Computed values

As measured, SiP (Cmc21) has a density of 2.4 g/cm³ (powder). Calculations on hexagonal silicon phosphide (space group P6_3/mmc) with r2SCAN+rVV10 yield a mass per unit volume of 2.38 g/cc, a formation energy ΔEcp relative to the most competing phases of 6 meV atom⁻¹ and an atomisation energy per atom of 4.35 eV atom⁻¹. Calculations on trigonal tin sesquiselenide (space group P-3m1) with rev-vdW-DF2 yield a ΔHf of -0.39 eV atom⁻¹. With DFT-r2SCAN, we obtain for TiVMn3Fe4Si3 (space group P3m1) an elastic shear modulus of 161 GPa and a Young's modulus (Y) of 388 GPa. In experiments on MgCuSn (F-43m), the volume is 20.09 Å³/atom (diffraction). Calculations on MgCuSn (space group P-6m2) with r2SCAN+rVV10 yield a cell volume per atom of 18.8 Å³ per atom. With GW (G0W0@r2SCAN), we obtain for orthorhombic KBa2SrPOTe (space group Imm2) a calculated band gap Eg of 2.57 eV. Calculations on the (11-22) surface of hexagonal yttrium arsenide (space group P-6m2) with DFT-r2SCAN yield a valence band maximum below the vacuum level of 4.20 eV. With DFT-r2SCAN, we obtain for cubic Cs4SnO4 (space group P-43n) an elastic shear modulus of 10 GPa and a Young's modulus (Y) of 27 GPa. With DFT-r2SCAN, we obtain for monoclinic tantalum triselenide (space group P2_1/m) an energy width of the hyperbolic regime of 0.11 eV, a chroma in the L*a*b* color space of 8, a color coordinate L* of 70, an a* value of 4, a b* value of 7 and a lowest principal plasma energy of 0.69 eV. With Boltzmann equation in the hybrid HSE06, we obtain for monoclinic TlIr3Sb2Te6 (space group C2/m) (temperature: 300) (remark: k-mesh untested) a direction-averaged lattice thermal conductivity κ_lat at room temperature from the HSE06 phonon BTE of 2.28 W/mK, a smallest principal value of the HSE06 BTE lattice thermal conductivity tensor at room temperature of 0.60 W/mK and a ratio of maximum to minimum directional lattice thermal conductivity at room temperature from the Boltzmann transport equation with HSE06 of 8.16. With r2SCANh, we obtain for tetragonal CdGaAlSiAs4 (space group I-4) a static dielectric constant ε0 of 12.0. With DFT-r2SCAN, we obtain for orthorhombic Zn5As2S10 (space group C222) a ΔHf of -0.52 eV atom⁻¹. With r2SCAN+rVV10, we obtain for orthorhombic Hg2TeF5 (space group Fmm2) a cell volume per atom of 16.4 Å³ per atom. Calculations on trigonal ordered MgTe0.5Se0.5 (space group P3m1) with r2SCAN+rVV10 yield a mass per unit volume of 3.58 g/cc, a formation energy ΔEcp relative to the most competing phases of 35 meV atom⁻¹ and an atomisation energy per atom of 3.43 eV atom⁻¹. With DFT-r2SCAN, we obtain for trigonal NdAl2C2 (space group P-3m1) a compression modulus of 150 GPa. Calculations on rhombohedral Sc2GeSe (space group R-3m) with DFT-r2SCAN yield a cell volume per atom of 20.9 Å³ per atom. With DFT-HSE06, we obtain for half-Heusler TaIrGe a calculated Eg (direct) of 2.47 eV, a mass per unit volume of 13.92 g/cc and a formation energy ΔEcp relative to the most competing phases of -179 meV atom⁻¹. Calculations on BaUO4 (space group Pbcm) with r2SCAN+U yield a calculated band gap Eg of 2.68 eV. Calculations on rhombohedral BaMg6Si2As2 (space group R-3m) with DFT-r2SCAN yield a total magnetic moment per atom of 0.00 μB per atom. As measured, WSe2 (2H, P63/mmc) has a band gap of 1.3 eV (time-resolved ARPES). Calculations on 3R-tungsten diselenide with DD-r2SCANH with spin-orbit coupling yield a calculated band gap Eg of 1.39 eV. With r2SCAN+rVV10, we obtain for the (010) surface of orthorhombic Li3GaGe2 (space group Cmcm) a work function Φ of 2.96 eV. Calculations on orthorhombic KTlSe (space group Pnma) with at 0 K, the Pockels tensor yield a largest linear electro-optic coefficient at constant strain of 0.00 pm/V, a maximum clamped electro-optic figure of merit n³r/ε (ε along the field) of 0.00 pm/V and a largest product of refractive index cubed and clamped Pockels coefficient of 0.00 pm/V. Calculations on the (110) surface of Sr2TiGeO6 (space group Fm-3m) with DFT-r2SCAN yield a surface energy γ of 1.32 J m⁻². With r2SCAN+rVV10, we obtain for MgSi2P2Cl2 (space group R-3m) an elastic shear modulus of 22 GPa and a Young's modulus (Y) of 55 GPa. With r2SCAN+rVV10, we obtain for rhombohedral Cu3TiTe3I (space group R3m) (temperature: 300) a c-axis κ_lat at room temperature from first-principles Boltzmann transport (r²SCAN) of 3.72 W/mK. Calculations on monoclinic indium tungstate (space group Pm) with r2SCAN, of the electrons alone, at long wavelengths yield a linear birefringence of 0.071 and a refractive index of 1.598. With r2SCAN+rVV10, we obtain for trigonal Cs6PdH2 (space group P-3m1) (remark: the magnetic order is undecided) a total magnetic moment per atom of 0.07 μB per atom. Calculations on tetragonal Ba7Bi8O24 (space group I-4) with DFT-r2SCAN yield a cell volume per atom of 16.5 Å³ per atom. With r2SCAN+rVV10, we obtain for cubic AlZr4S8 (space group F-43m) an absolute reflectance anisotropy between polarizations at 555 nm of 0 points. With r2SCANh, we obtain for monoclinic Be2Ti3O8 (space group C2/m) a calculated band gap Eg of 2.89 eV. With Boltzmann equation in PET-MAD, on a structure that the potential relaxed and DFT didn't, we obtain for AcSeS (space group Pnma) (temperature: 300) an average κL at room temperature (MLIP, BTE) of 1.41 W/mK, a maximum directional lattice thermal conductivity κ_lat at room temperature (BTE with MLIP force constants) of 1.70 W/mK, a lattice thermal conductivity along the least conductive direction at room temperature (BTE, machine-learned potential) of 0.95 W/mK, a lattice thermal conductivity anisotropy ratio κ_max/κ_min at room temperature (BTE, machine-learned potential) of 1.80, a mean lattice contribution to the thermal conductivity at room temperature with all elements monoisotopic (Boltzmann equation, machine-learnt potential) of 1.42 W/mK and a phonon ⟨Γ/ω⟩ at room temperature (MLIP, BTE) of 3.03 %. With HSE06+D3, we obtain for Ag2CdSiTe4 (space group Pc) a total magnetic moment per atom of 0.00 μB per atom. Calculations on HgBeTe2 (space group I-42d) (carriers: electrons) with PBEsol, with HSE06's band energies (remark: not converged) yield an electron mobility along [001] (tetragonal) or [0001] (trigonal or hexagonal) of 150 cm2/V·s.